formula & symmetry & case & observed & method & remark & largest spin moment on one atom [μB] \\
\hline
Rb₂CoI₄ & P2₁/m & - & - & LDA+U & - & 2.454 \\
Ruddlesden–Popper potassium tetrafluoronickelate & - & (001) surface, 13.0 Å film & - & r2SCAN+rVV10 & not the ground state & 1.724 \\
ilmenite-type LN & - & Er_Nb, 1 in 8 & - & PBEsol & - & 3.142 \\
CuPbF6 & P-1 & Au substituting for Cu, 1 in 4 & - & r2SCAN & - & 0.798 \\
AgCuF₆ & R3̄ & (101̄0) surface, 4.5 Å film & - & r2SCAN+rVV10 & - & 0.000 \\
Sr₂MnO₃F & P4/nmm & (100) surface, 3.8 Å film & - & r2SCAN & not the ground state & 3.290 \\
cadmium ferrite (CdFe₂O₄) & I4₁/amd & - & - & PBEsol & - & 3.584 \\
Co₃PdNi₂ & P3m1 & (112̄0) surface, 6.3 Å film & - & HSE06 & - & 2.329 \\
SrMoNiP₂ & I4̄m2 & (100) surface, 3.9 Å film & - & r2SCAN & doubtful: differences from other cells or methods may come from unequal k-meshes, smearings or other settings & 1.358 \\
LiTl₂TiCl₆ & - & film with its surfaces parallel to the (101̄0) planes, about 12 Å thick (on the ordered crystal's own axes), with I for the outermost Cl & - & r2SCAN & - & 0.848 \\
CsFeF₄ & P4/nmm & - & - & SCAN+rVV10 & not the ground state & 4.304 \\
GdVO4 & I41/amd & - & - & r2SCAN & - & 6.934 \\
CsMnBiCl₆ & P312 & (112̄0) surface, 13.7 Å film & - & HISS & - & 4.632 \\
wolframite nickel(II) tungstate & - & - & ordered moment = 2.25 μB (for Ni, by neutron diffraction, on a single crystal) & N12 & not the ground state & 1.503 \\
Na₃Li₂RuO₄ & C2 & - & - & HSE06 & - & 2.332 \\
LiOsF₆ & R3̄ & - & - & mBEEF & - & 2.261 \\